* Cr3Ir7 (No. 12): r²SCAN energy of the cheapest swap of two unlike atoms 0.25 eV
* wurtzite ZnSe: HSE06 calculated least direct gap 2.52 eV; vs measured: band gap 2.8 eV (wurtzite, 0 K, direct)
* Ca2CdSb2 (Pnma), neutral Ca vacancy: r²SCAN change of the net moment by a vacancy 0.00 μB
* TaNb2Te6 (No. 12): r²SCAN+rVV10 net moment 0.0 μB/atom
* Li2Sr3Sn5 (P4/mbm): r²SCAN density 5.22 g/cm³, energy above competing phases 54 meV/atom, cohesive energy 3.07 eV/atom, states at Fermi level 0.47 per eV per atom
* SrCa5O6 (No. 164): r²SCAN net moment 0.0 μB/atom
* Hg2CdSe3 (No. 44): r²SCAN bulk modulus 50 GPa
* ZrVSi (I4/mmm): r²SCAN mean surface energy of the equilibrium shape 2.16 J/m², flatness of the equilibrium shape 1.123, elongation of the equilibrium shape 1, sphericity of the equilibrium shape 0.93, formation energy of a 5 nm particle -0.509 eV per atom
* Ra4SrAu2O8 (No. 139): r²SCAN calculated band gap 1.3 eV
* CaSiO3 (No. 19): r²SCAN volume 13 Å³/atom; vs measured: CaSiO3 (P-1): volume 13.23 Å³/atom (diffraction)
* RaPt5 (P6/mmm): r²SCAN energy of formation -0.5 eV/atom
* (01-18) MgAlON surface (No. 160): r²SCAN+rVV10 surface energy 2.1 J/m2
* Rb2Ti2O5 (C2/m): r²SCAN net moment 0.0 μB/atom
* LiNi3O4 (No. 2): r²SCAN density 5.90 g/cm³, energy above competing phases 15 meV/atom, cohesive energy 4.71 eV/atom, states at Fermi level 0.07 per eV per atom
* Sr2FePdO6 (I4/m): r²SCAN density 6.13 g/cm³, energy above competing phases 39 meV/atom, cohesive energy 4.86 eV/atom, states at Fermi level 0.18 per eV per atom
* Bi2O2Se (I4/mmm): HSEsol volume 18 Å³/atom; vs measured: volume 18.49 Å³/atom (diffraction)